In experiments on WS2 (P63/mmc), the volume is 17.68 Å³/atom (diffraction).
Task: estimate the rVV10 result for 2H-WS2 in P63/mmc.
Answer: cell volume per atom 19 Å³ per atom